| Crystal | Symmetry | Case | Functional | Remark | E$_{vac}$ − E$_F$ [eV] | experiment |
|---|---|---|---|---|---|---|
| Li5In4 | - | (0001) film, about 9 Å thick ({111} on the underlying cubic axes), with Cd for the outermost Li | r2SCAN | doubtful | 4.05 | - |
| Co1 Ge1 Pd1 Si1(100) surface | #4 | 4.7 Å film | PBEsol | - | 4.76 | - |
| WSn2 | P6222 | (0001) surface, 7.5 Å film | r2SCAN | - | 4.25 | - |
| zirconium ruthenium nitride ZrRuN$_2$ | #166 | (11$\bar{2}$0) face, 9.9 Å film | rev-vdW-DF2 | - | 4.36 | - |
| TiMoC | P3m1 | (11-20) surface, 7.5 Å film | LDA | - | 3.84 | - |
| VS$_2$ (vanadium disulfide) | - | neutral sulfur-on-vanadium antisite defect (S$_{\mathrm{V}}$) in a sheet, 36-atom cell | PBEsol | - | 5.52 | - |
| Al-Cu compound Al$_2$Cu | - | (001)-oriented film, about 13 Å thick ({111} on the underlying cubic axes), with Rh for the outermost Cu | r2SCAN | - | 4.46 | - |
| L10 NiPd(110) surface | - | 7.5 Å film | r2SCAN | - | 4.86 | - |
| Th2S3-type titanium(III) oxide(001) surface | - | 12.3 Å film | PBE | - | 3.52 | Ti2O3 (R-3c): work function = 3.9 eV (single crystal, (10-12) face, UHV cleaved) |
| ThS | Fm-3m | (110) surface, 6.0 Å film | PBEsol | - | 3.13 | ThS (Fm-3m): work function = 3.4 eV (Richardson constant 100 A/cm2K2) |
| NaFeAs | P4/nmm | (100) surface, 7.9 Å film | PBE | - | 3.22 | NaFeAs (P4/nmm): work function = 2.45 eV (on the (001) face, by laser photoemission, on a cleaved crystal) |
| AuO2 | I41/amd | (001) surface, 11.8 Å film | PBE+D3(BJ) | - | 6.40 | - |
| alpha-chromium(111) surface | - | 6.5 Å film | r2SCAN | - | 4.27 | Cr (α, bcc, Im-3m): work function = 4.5 eV |
| magnesium scandium germanide MgScGe$_2$ | #38 | (010) face, 8.1 Å film | PBEsol | - | 4.06 | - |
| Nb2W3 | C2/m | (110) surface, 8.5 Å film | AM05 | - | 3.83 | - |
| TaWSi4 | - | (010) film, about 8 Å thick ({001} on the underlying tetragonal axes), with Ge for the outermost Si | PBE | - | 4.17 | - |
| C1 N2 Zr3(10$\bar{1}$0) surface | #164 | 8.5 Å film | LDA | - | 3.32 | - |
| TiSnSe4 | P2/m | sheet, 1 layer | r2SCAN+rVV10 | - | 5.81 | - |
| C1 Ge1 Pb1 Te1 | #160 | 2D sheet, 1 layer | LDA | doubtful | 3.41 | - |
| BaScGa8 | C2/m | (010) surface, 6.9 Å film | rev-vdW-DF2 | - | 4.09 | - |
| tantalum niobium boride TaNbB$_2$ | #38 | (010) face, 4.9 Å film | PBEsol | - | 4.10 | - |
| Ag-Pd-Al compound AgPdAl$_2$ | #225 | (110) face, 11.1 Å film | LDA | - | 4.83 | - |
| HfZrNbTe6 | Cm | sheet, 2 layers | PBE | - | 4.69 | - |
| B2 CoAl | Pm-3m | (110) surface, 9.9 Å film | LDA | - | 5.11 | - |
| Ni-Sn compound Ni$_3$Sn$_4$ | #12 | (110) face, 11.6 Å film | PBE | - | 4.37 | - |
| WP$_2$ (tungsten diphosphide) | #12 | (100) face, 11.1 Å film | PW91 | - | 4.56 | - |
| Al2 As1 Sb1 | #99 | 2D sheet, 2 layers | LDA | - | 4.68 | - |
| graphite (carbon) | #194 | 2D sheet, 2 layers | HSE06 | - | 4.36 | C (graphene, P63/mmc): work function = 4.6 eV (monolayer) |
| beta-LiAg(110) surface | #221 | 8.9 Å film | r2SCAN | - | 3.36 | - |
| Mo1 S2 Te2 W1 | - | vanadium replacing molybdenum in a sheet, under +2.4% of biaxial strain in its plane, 25% V | LDA | - | 5.30 | - |
| stage-1 LiC$_6$(10$\bar{1}$0) surface | - | 11.2 Å film | PBEsol | - | 5.56 | - |
| Ag-Al compound AgAl | #166 | (10$\bar{1}$1) face, 5.1 Å film | PBE | - | 4.28 | - |